Computed values

HSE06 hybrid DFT gives chalcopyrite As2BeSi a theoretical minimum direct band gap of 1.65 eV and a D_calc of 4.12 g/cc.
HSE06 hybrid DFT gives Si3C2S2 (space group P-4m2) a theoretical minimum direct band gap of 1.23 eV.
HSE06 hybrid DFT predicts that BaIn4Te7 (space group P4/mbm) has a theoretical minimum direct band gap of 0.66 eV and a theoretical energy gap including spin-orbit interaction of 0.48 eV.
HSEsol predicts that Cd2AsP (space group P21/c) has a theoretical minimum direct band gap of 1.07 eV, a D_calc of 6.25 g/cc and a decomposition energy ΔEd (compound minus competing phases) of 44 meV/atom.
HSE06 hybrid DFT predicts that O6TaTiV (space group P42nm) has a theoretical minimum direct band gap of 2.44 eV.
r2SCAN meta-GGA predicts that Hf2O6Ti (space group Pbcn) has a theoretical minimum direct band gap of 3.82 eV.
HSE06 hybrid DFT gives ZrSe3 (space group P21/m) a theoretical minimum direct band gap of 1.38 eV.
HSE06 hybrid DFT gives LaMg5S11Sb9Se9 (space group Cm) a theoretical minimum direct band gap of 2.23 eV and a theoretical energy gap including spin-orbit interaction of 1.94 eV.
HSE06 hybrid DFT predicts that Cs2Hg2Se6SiZn (space group C2/c) has a theoretical minimum direct band gap of 2.10 eV.
Experiment gives CdSnO3 (Pnma) a band gap of 3.0 eV (powder). HSE06 hybrid DFT predicts that CdSnO3 (space group Pnma) has a theoretical minimum direct band gap of 2.57 eV.
HSE06 hybrid DFT gives AlAsBeSe (space group R3m) a theoretical minimum direct band gap of 3.16 eV and a theoretical energy gap including spin-orbit interaction of 2.11 eV.
r2SCAN meta-GGA gives AgBiCaTe3 (space group P3m1) a theoretical minimum direct band gap of 0.97 eV.
HSE06 hybrid DFT gives Al5H2NO10 (space group P-1) a theoretical minimum direct band gap of 4.50 eV.
HSE06 hybrid DFT gives Tl5SrTiNbSe8 (space group P21212) a theoretical minimum direct band gap of 2.56 eV and a theoretical energy gap including spin-orbit interaction of 2.28 eV.
HSE06 hybrid DFT gives Mg4S6Si (space group Cc) a theoretical minimum direct band gap of 3.81 eV.
HSE06 hybrid DFT gives Mg3CdSb4 (space group P21) a theoretical minimum direct band gap of 1.38 eV.